Simulation summary

Crystal & Space group & System & Functional & Remark & Result & measured \\
\hline
CaFe3ZnAl & P2/m & - & PBEsol & - & bulk modulus K 98 GPa & - \\
LaAg$_2$Al$_3$ & P6/mmm & - & PET-OMAD-S (machine-learned potential) & - & VRH shear modulus G 45.83 GPa; isotropic Young's modulus in the Voigt–Reuss–Hill (VRH) scheme 116.0 GPa; C$_{11}$ 138.5 GPa; C$_{12}$ 51.89 GPa; C$_{13}$ 47.89 GPa; C$_{33}$ 171.0 GPa & - \\
TiPtPd2 & Cmcm & - & EAM (force field) & - & lowest zone-centre optic mode frequency (negative when imaginary) 66.27 cm⁻¹ & - \\
CrCoPt2 & P4/mmm & - & HSE06 & doubtful: the cell isn't fully relaxed & mean atomic volume 14.3 Å³ per atom & volume = 13.66 Å³/atom (diffraction) \\
PbMg2GeSb4 & I-4 & - & HSE06 & - & theoretical minimum direct energy gap 0.571 eV; hole effective mass m$_h$* harmonically averaged over directions 0.117 m0 & - \\
CdB$_2$GeO$_6$ & R$\bar{3}$ & lattice parameters set to MgB$_2$GeO$_6$ values & B1WC & - & theoretical minimum direct energy gap 6.429 eV & - \\
MgZn$_3$F$_8$ & Immm & - & PBEsol & - & formation enthalpy -2.60 eV per atom & - \\
In$_3$GaN$_4$ & P$\bar{4}$3m & - & PET-OMAD-S (machine-learned potential) & - & bulk modulus K 141 GPa & - \\
β-cristobalite silica & I$\bar{4}$2d & - & LDA & - & theoretical E$_g$ 5.72 eV & SiO2 (amorphous, fused silica): band gap = 8.9 eV \\
TaAlN & P4/nmm & - & HSE06 & - & DOS within ~0.2 eV of E$_F$ 0.294 states/eV per atom & - \\
Rb$_4$IrO$_4$ & C2/m & lattice parameters set to Cs$_4$IrO$_4$ values & HSE06 & - & theoretical E$_g$ 2.15 eV & - \\
Ga$_3$N$_2$As & P3m1 & - & AM05 & - & mean atomic volume 15.0 Å³ per atom & - \\
In2Te & C2/m & - & PBEsol & - & mean atomic volume 29.5 Å³ per atom & - \\
KNaMg$_2$As$_2$ & P4mm & - & PBE0 & - & theoretical E$_g$ 2.27 eV & - \\
TeAsCl & P6$_3$mc & - & r2SCAN+D3(BJ) & - & mean atomic volume 26.8 Å³ per atom & - \\
HgZn$_4$SSe$_4$ & R3m & (10$\bar{1}$0) in-plane biaxial strain of -0.5% & PBEsol & - & strain energy 0.386 meV per atom; average in-plane stress (σ$_{xx}$ + σ$_{yy}$)/2 (tensile > 0) -0.541 GPa & - \\
Sc$_3$InB$_4$ & Pmmm & - & MACE-MPA-0 (machine-learned potential) & doubtful: it relaxed to a cell whose proportions differ from the given one's by over 8%; without LO-TO splitting & maximum zone-center phonon frequency (no LO-TO splitting) 731 cm⁻¹ & - \\
zinc-blende ZnS & F$\bar{4}$3m & - & r2SCAN & - & mean atomic volume 19.5 Å³ per atom & volume = 19.78 Å³/atom (diffraction) \\
ZrPbO$_4$ & Cmmm & - & HSE06 & - & theoretical minimum direct energy gap 2.425 eV & - \\
RuRh$_7$ & Fm$\bar{3}$m & - & r2SCAN & - & formation enthalpy 0.02 eV per atom & - \\
MgHg$_2$O$_3$ & P3m1 & - & MS-B86bl & - & mean atomic volume 15.9 Å³ per atom & - \\
Cd$_3$Zn$_2$Se$_2$Te$_3$ & Imm2 & - & Stillinger-Weber (force field) & - & mean atomic volume 29.1 Å³ per atom & - \\
In$_3$GaAl$_2$N$_6$ & P3m1 & (0001) in-plane biaxial strain of -2.4% & DD-r2SCANH & - & theoretical E$_g$ 1.82 eV & - \\
HfRuVSi2 & I-4m2 & - & HSE06 & doubtful & mean atomic volume 15.3 Å³ per atom & - \\